- AgIn₃Sb₂Te₂ (P4̄m2, No. 115): r²SCAN+rVV10 volume per atom 34 Å³/atom
- MgZrO₃ (P2₁/c, No. 14): DFT-r2SCAN volume per atom 12 Å³/atom
- Hg₃BeTe₄ (P4̄3m, No. 215): r²SCAN+rVV10 volume per atom 31 Å³/atom
- Pr₃GaO₆ (Cmc2₁, No. 36): DFT-r2SCAN volume per atom 15 Å³/atom
- RhPt₃ (I4/mmm, No. 139): DFT-r2SCAN volume per atom 15 Å³/atom
- Mg₂GaPN₄ (Pmn2₁, No. 31): r²SCAN+rVV10 volume per atom 11 Å³/atom
- CdAlSbTe (R3m): r²SCAN+rVV10 volume per atom 33 Å³/atom
- Li₇CuMg₄₈Sc₈O₆₄ (I4/mmm, No. 139): DFT-r2SCAN volume per atom 9 Å³/atom
- ZnIn₂As₂Se (Imm2, No. 44): DFT-r2SCAN volume per atom 27 Å³/atom
- Co₁₅Ga₁₆ (Fm3̄m, No. 225): DFT-r2SCAN volume per atom 12 Å³/atom
- In₃AsTe₃ (Cm, No. 8): HSEsol volume per atom 33 Å³/atom
- YCuAl (P6̄2m, No. 189): DFT-r2SCAN volume per atom 19 Å³/atom
- La2MgCu2 (P4/mbm): DFT-r2SCAN volume per atom 25 Å³/atom; vs lab value: volume = 24.86 Å³/atom (diffraction)
- GdPb (P4/mmm): DFT-r2SCAN volume per atom 28 Å³/atom
- Hf₅NiAs₃ (P6₃/mcm, No. 193): DFT-r2SCAN volume per atom 18 Å³/atom
- Hf₄ZrN₅ (I4/m, No. 87): DFT-r2SCAN volume per atom 12 Å³/atom
- Ti₃NiC (Cmcm, No. 63): DFT-r2SCAN volume per atom 13 Å³/atom
- Ca₂Zn₆Al (P3̄m1, No. 164): r²SCAN+rVV10 volume per atom 18 Å³/atom
- half-Heusler VFeSb: DFT-r2SCAN volume per atom 17 Å³/atom
- Rh2O3(II)-type Fe₂O₃: r²SCAN+U volume per atom 10 Å³/atom; vs lab value: Fe2O3 (R-3c): volume = 10.04 Å³/atom (diffraction)
- BaZn2Si2O7 (Cmcm): DFT-r2SCAN volume per atom 14 Å³/atom; vs lab value: BaZn2Si2O7 (Cmc21): volume = 13.93 Å³/atom (diffraction)
- La₂MgPdO₆ (P2₁/c, No. 14): r²SCAN+rVV10 volume per atom 12 Å³/atom
- NbV₁₅Si₈O₅₆ (R3, No. 146): DFT-r2SCAN volume per atom 14 Å³/atom
- V₂IrC (P6₃/mmc, No. 194): DFT-r2SCAN volume per atom 11 Å³/atom